Computed values

GGA-PBEsol gives SrHfS3 (strontium hafnium sulfide) [P4mm] a lattice constant a of 4.909 Å, a lattice constant c of 4.996 Å, a density of 4.998 g/cm³ and a mean distance to the nearest neighbour of 2.559 Å.
LDA gives ZrSiS (zirconium silicon sulfide) [P4/nmm] (biaxial ε_∥ = +1%, (001) plane) a lattice constant a of 3.527 Å, a lattice constant c of 7.922 Å, a density of 5.103 g/cm³, a mean distance to the nearest neighbour of 2.587 Å, a shortest distance from S to its first shell of neighbours of 2.633 Å and a longest distance from S to its first shell of neighbours of 2.761 Å. In experiments on unstrained ZrSiS (tetragonal layered, P4/nmm), a = 3.544, c = 8.055 Å (powder XRD). In experiments on unstrained ZrSiS (tetragonal, P4/nmm), the density is 4.91 g/cm³ (directly measured density).
GGA-PBEsol gives Cd2MnO4 [Fmmm] (at p = 2.5 GPa) a lattice constant a of 5.131 Å, a lattice constant b of 5.132 Å, a lattice constant c of 11.78 Å, a density of 7.365 g/cm³, a mean distance to the nearest neighbour of 1.953 Å and a shortest distance from O to its first shell of neighbours of 1.814 Å.
GGA-PBE gives In3SbP2 [I-4m2] (-1.5% biaxial strain in the (110) plane) a lattice constant a of 4.399 Å, a lattice constant c of 18.12 Å, a density of 5.005 g/cm³, a mean distance to the nearest neighbour of 2.639 Å, a shortest distance from P to its first shell of neighbours of 2.606 Å and a longest distance from P to its first shell of neighbours of 2.609 Å.
r²SCAN gives Ca3WO6 [R-3] a lattice constant a of 9.389 Å, a lattice constant c of 11.00 Å, a density of 4.745 g/cm³, a mean distance to the nearest neighbour of 2.046 Å, a shortest distance from W to its first shell of neighbours of 1.933 Å and a longest distance from W to its first shell of neighbours of 1.940 Å.
r²SCAN gives WNbCN [Pm] a lattice constant a of 5.290 Å, a lattice constant b of 3.029 Å, a lattice constant c of 5.985 Å, a density of 10.84 g/cm³, a mean distance to the nearest neighbour of 2.043 Å and a β of the conventional cell of 104.8 °.
PBE+U predicts that MnTi2P2O10 [Fdd2] has a lattice constant a of 11.49 Å, a lattice constant b of 16.38 Å and a lattice constant c of 7.286 Å.
GGA-PBEsol predicts that Ta2O5 (tantalum(V) oxide) [Cmmm] (under uniaxial strain of +3% in the [100] direction) has a lattice constant a of 3.961 Å, a lattice constant b of 12.82 Å, a lattice constant c of 3.861 Å, a density of 7.484 g/cm³, a mean distance to the nearest neighbour of 1.947 Å and a shortest distance from O to its first shell of neighbours of 1.904 Å. In the lab, unstrained Ta2O5 (phase not stated) shows a density of 8.2 g/cm³ (printed as specific gravity).
PBE+D3(BJ) gives ordered MoS0.25Se1.5Te0.25 [Pm] a lattice constant a of 5.689 Å, a lattice constant b of 3.289 Å, a lattice constant c of 12.82 Å, a density of 7.044 g/cm³, a mean distance to the nearest neighbour of 2.510 Å and a β of the conventional cell of 90.02 °.
GGA-PBE predicts that WMoO6 [P4/mmm] (at 7.5 GPa) has a lattice constant a of 3.780 Å, a lattice constant c of 7.560 Å, a density of 5.776 g/cm³, a mean distance to the nearest neighbour of 1.888 Å, a shortest distance from Mo to its first shell of neighbours of 1.885 Å and a longest distance from Mo to its first shell of neighbours of 1.890 Å.
GGA-PBE predicts that V2W3N5 [P-6m2] (-1.2% uniaxial strain along [0001]) has a lattice constant a of 2.839 Å, a lattice constant c of 13.85 Å, a density of 12.43 g/cm³, a mean distance to the nearest neighbour of 2.133 Å, a shortest distance from V to its first shell of neighbours of 2.088 Å and a longest distance from V to its first shell of neighbours of 2.107 Å.
PBE+D3(BJ) gives MoReS4 [Cm] (under uniaxial strain of -1.2% in the [010] direction) a lattice constant a of 12.21 Å, a lattice constant b of 3.081 Å, a lattice constant c of 5.475 Å, a density of 6.697 g/cm³, a mean distance to the nearest neighbour of 2.386 Å and a shortest distance from S to its first shell of neighbours of 2.372 Å.